DFT results

[r2SCAN-L] MoCoSi (P4/nmm): density of states N(E) averaged over approximately E_F ± 0.2 eV = 0.620 states/eV per atom, energy per atom referenced to the Pnma structure = 70.93 meV per atom
[HSE06+D3] GeH2ClI (Pna2_1): theoretical band gap = 4.70 eV
[r2SCAN] Au4Cr (I4/m), spins 120° spiral: density of states N(E) averaged over approximately E_F ± 0.4 eV = 0.378 states/eV per atom, maximum local spin moment = 3.802 μ_B, relative energy (ferromagnetic start = 0) = -30.91 meV per Cr atom; vs lab value: Au4Cr (Au4X structure, I4/m): ordered moment 3.2 μB (for Cr, literature magnetic measurement)
[r2SCAN50] KTlBiH (P3m1), on the lattice of KInBiH (remark: doubtful): theoretical E_g^dir = 1.886 eV
[r2SCAN] Al4NAs3 (Pmm2): average volume per atom = 19.0 Å³ per atom
[HSE06] Sn2Te2Se (Cmc2_1), -2.25% uniaxial strain along [100]: theoretical band gap = 0.00 eV
[r2SCAN] Mn2FePtPd2 (P4mm) (remark: not the ground state): average volume per atom = 14.6 Å³ per atom
[SCAN] Pt2PdSbTe (P2_1/m), on the lattice of PdPt2AsTe (remark: doubtful: the cells may differ in a second way, such as a distortion that only some of them made, so their differences needn't come from the stated change): density of states N(E) averaged over approximately E_F ± 0.2 eV = 0.340 states/eV per atom